When Na2Ti3O7-type Li₂Ti₃O₇ is calculated with r2SCAN meta-GGA, the magnetization M is 0.00 μB per atom. When Tl₂Ba₂CaCu₂O₈ in I4/mmm is calculated with r2SCAN meta-GGA, the magnetization M is 0.00 μB per atom. When perovskite YTiO3 in Pnma is calculated with r2SCAN+U, the magnetization M is 0.20 μB per atom. Experiment gives it a saturation moment per atom of 0.168 μB (orthorhombic GdFeO3-type perovskite, single crystal, 5 K, SQUID magnetometry). We ran r2SCAN+rVV10 on NaTbCdTe₃ in Cmcm (remark: 4f moments left out) and found that its magnetization M is 0.00 μB per atom. When Ba₄LaO₅ in I4 is calculated with r2SCAN+rVV10, the magnetization M is 0.00 μB per atom. We ran r2SCAN+U on Ba₄CeMn₃O₁₂ in R-3m and found that its magnetization M is 0.00 μB per atom. When La₂Te₂S in Pnma is calculated with r2SCAN+rVV10, the magnetization M is 0.00 μB per atom. When Ca₁₆AlV₁₅O₄₈ in P-1 is calculated with r2SCAN+U (remark: the magnetic order is undecided), the magnetization M is 0.12 μB per atom. We ran r2SCAN meta-GGA on CdInGaO₄ in Cmcm and found that its magnetization M is 0.00 μB per atom. We ran r2SCAN+rVV10 on Li₂InAlS₄ in I-4 and found that its magnetization M is 0.00 μB per atom. When ZrCu₄Ag in F-43m is calculated with r2SCAN meta-GGA, the magnetization M is 0.00 μB per atom. We ran r2SCAN+rVV10 on BaPb₃Te₄ in Cmmm and found that its magnetization M is 0.00 μB per atom. We ran r2SCAN+rVV10 on B2 YZn in Pm-3m and found that its magnetization M is 0.00 μB per atom. We ran HSE06 hybrid DFT on ScAlCO in R-3m and found that its magnetization M is 0.00 μB per atom. When Ba₂Mg₃In₅ in P-4m2 is calculated with r2SCAN meta-GGA, the magnetization M is 0.00 μB per atom. When stibioclaudetite (SbAsO3) in P21/c is calculated with r2SCAN+D4, the magnetization M is 0.00 μB per atom. We ran r2SCANh on Ca₂₃CuSn₄O₃₂ in Amm2 (remark: the magnetic order is undecided) and found that its magnetization M is 0.02 μB per atom. We ran r2SCAN meta-GGA on Ti9C2O4 in P-3c1 and found that its magnetization M is 0.00 μB per atom. When BaCuGa₃ in Cmcm is calculated with r2SCAN+rVV10, the magnetization M is 0.00 μB per atom. When tetragonal PbBi₂Nb₂O₉ is calculated with r2SCAN+rVV10, the magnetization M is 0.00 μB per atom. When MAX-phase Ti₂AlN is calculated with OFR2, the magnetization M is 0.00 μB per atom. We ran DFT (PBEsol) on DyCu2Ge2 in I4/mmm (remark: 4f moments left out) and found that its magnetization M is 0.00 μB per atom. When La8TaV7O32 in P1 is calculated with HSE06 hybrid DFT, the magnetization M is 0.00 μB per atom. When (NO₂)₈Au(AsF₆)₇F₆ in P-1 is calculated with r2SCAN+rVV10, the magnetization M is 0.00 μB per atom. When Hf₃Nb₂Ga₃ in P6₃/mcm is calculated with r2SCAN meta-GGA, the magnetization M is 0.00 μB per atom. When Cu₂MgSiSe₂S₂ in C2 is calculated with HSE06 hybrid DFT, the magnetization M is 0.00 μB per atom. We ran r2SCAN meta-GGA on CsCa(CO₃)F in P-62m and found that its magnetization M is 0.00 μB per atom. We ran revTPSS on MgZr2Cu in P4/mmm and found that its magnetization M is 0.00 μB per atom. When HoRh₆GeSi₃ in P-6m2 is calculated with r2SCAN meta-GGA (remark: 4f moments left out), the magnetization M is 0.00 μB per atom. When Ta₅Sb₄ in I4/m is calculated with r2SCAN meta-GGA, the magnetization M is 0.00 μB per atom. We ran DFT (PBEsol) on Ni3B in Pnma and found that its magnetization M is 0.00 μB per atom. When ordered Mg₀.₇₅Zn₀.₂₅Au in Im-3m is calculated with r2SCAN meta-GGA, the magnetization M is 0.00 μB per atom.